Simulation summary

Task: estimate the DFT (r2SCAN) result for the (11-20) facet of rhombohedral BiFeO3 in R3c.
Answer: surface energy γ 1.08 J/m2

Task: estimate the linear response in r2SCAN result for ordered Hf0.25Zr0.75 in P6_3/mmc.
Answer: electron-phonon mass enhancement parameter λ 0.47

Q: What does DFT (r2SCAN) give for Sc2HfN3 in Immm?
A: The volumetric mass density is 7.54 g/cm³, the energy relative to competing phases is -3 meV/atom, the cohesive energy is 6.98 eV/atom and the density of states at the Fermi level is 0.18 per eV per atom.

Task: estimate the DFT (r2SCAN) result for Zr2Pd in Cmcm.
Answer: volumetric mass density 8.01 g/cm³, energy relative to competing phases 106 meV/atom, cohesive energy 5.54 eV/atom and density of states at the Fermi level 1.00 per eV per atom
Measurements on Zr2Pd (amorphous) find a density of 7.85 g/cm³ (melt-spun metallic glass, nominal composition).

Task: estimate the G0W0 with spin-orbit coupling result for Mg2GeSiN4 in Pmn2_1.
Answer: calculated electronic band gap 4.54 eV

Q: What does r2SCAN+U give for Ca3Cr2O7 in Cmc21?
A: The calculated Kane energy EP of the lowest direct interband transition is 0.00 eV, the calculated absorption onset relative to the band gap is 0.23 eV, the birefringence at a wavelength of 589 nm is 0.681 and the index of refraction at 589 nm is 2.94.

Q: What does perturbation theory (r2SCAN) give for TeSe3O in P1?
A: The AMSET input high-frequency relative permittivity is 8.7.

Task: estimate the DFT (r2SCAN) result for PaV3O6 in R3.
Answer: average volume per atom 11.5 Å^3/atom

Q: What does DFT (r2SCAN) give for the (10-11) facet of ThAuSi in P-6m2?
A: The surface energy γ is 1.25 J/m2.

Q: What does r2SCAN+rVV10 give for CaNiIn4 in Cmcm?
A: The shear elastic modulus is 35 GPa and the Young's modulus E is 89 GPa.

Task: estimate the r2SCAN+U result for the (110) facet of Sr2FeSbO6 in P2_1/c.
Answer: ionization energy 4.02 eV

Q: What does DFT (r2SCAN) give for KLiZnO2 in C2/m?
A: The BTE-calculated LTC along the a axis at 300 K using r2SCAN is 3.29 W m-1 K-1, the lattice thermal conductivity along the b axis at 300 K (BTE, r2SCAN) is 6.26 W m-1 K-1, the c-axis lattice thermal conductivity at 300 K from the Boltzmann transport equation with r2SCAN is 2.87 W m-1 K-1, the phonon mean free path at 50% cumulative lattice thermal conductivity at 300 K (BTE, r2SCAN) is 14.8 nm, the r2SCAN-BTE orientationally averaged lattice thermal conductivity at 300 K in the isotopically pure limit is 4.04 W m-1 K-1 and the four-phonon contribution to the total scattering rate of heat-carrying phonons at 300 K (BTE, r2SCAN) is 13.0 %.

Q: What does Ziman's formula (on r2SCAN's electron-phonon coupling, with PBEsol's spin-orbit correction) give for Hf2ZrN2 in R-3m?
A: The d ln ρe-ph/dT at T = 300 K (r2SCAN, SOC-corrected where applicable) is 0.421 % per K.

Q: What does HSE06 with spin-orbit coupling give for Ag2CdSiS4 in Pc?
A: The calculated electronic band gap is 2.56 eV.
In the lab, Ag2CdSiS4 (Pmn21) shows a band gap of 2.56 eV (powder, diffuse reflectance).

Task: estimate the PBEsol, with HSE06's band energies result for NaNbS2 in P6_3/mmc (carriers: electrons).
Answer: relative contribution of acoustic phonons to the resistivity for conduction electrons, to the nearest 5 per cent 5 % and n-type density-of-states effective mass from HSE06 bands 2.15 m0

Task: estimate the DFT (r2SCAN) result for ZrNiB4 in Cmmm.
Answer: compression modulus 248 GPa